DFT results

Zr6GeBi2 [P-62m, No. 189] by PET-OMat-S (machine-learned potential) -> atomic volume 23 Å^3/atom
Zr2VSe6 [C2/m, No. 12] by vdW-DF2 -> atomic volume 27 Å^3/atom
Zn2Hg2SSeTe2 [Pmm2] by PBEsol -> atomic volume 27 Å^3/atom
TaPt [P4/mmm, No. 123] by r2SCAN+SOC -> atomic volume 16 Å^3/atom
MnCr2WO8 [Cmmm, No. 65] by r2SCAN (remark: not the ground state) -> atomic volume 10 Å^3/atom
Zr2S [Cmcm, No. 63] by PET-OMAD-S (machine-learned potential) -> atomic volume 20 Å^3/atom
Pd3Ag2Sn [P2/m, No. 10] by PBEsol -> atomic volume 16 Å^3/atom
Ti6Ir5 [Cmmm, No. 65] by r2SCAN -> atomic volume 16 Å^3/atom
Ir2Pd2Co3NiSi4 [Fmm2, No. 42] by SevenNet-l3i5 (machine-learned potential) -> atomic volume 13 Å^3/atom
bismuth tantalate [Cm, No. 8] by PBEsol -> atomic volume 15 Å^3/atom; vs measured: BiTaO4 (Pnna): volume 13.72 Å³/atom (diffraction)
GdRuSi [P4/nmm, No. 129] by PBEsol -> atomic volume 19 Å^3/atom; vs measured: volume 19.11 Å³/atom (diffraction)
Mg5In2Sn2 [C2/m, No. 12] by r2SCAN -> atomic volume 24 Å^3/atom
Cd2AlGaAs2S2 [Pm, No. 6] by r2SCAN -> atomic volume 24 Å^3/atom
Mo2AsP2 [Cm, No. 8] by PET-MAD-S 1.6 (machine-learned potential) -> atomic volume 16 Å^3/atom
double perovskite Sr2CrNbO6 by rSCAN (remark: not the ground state) -> atomic volume 12 Å^3/atom
Ba2Sr2P2O [I4/mmm, No. 139] by PBEsol -> atomic volume 28 Å^3/atom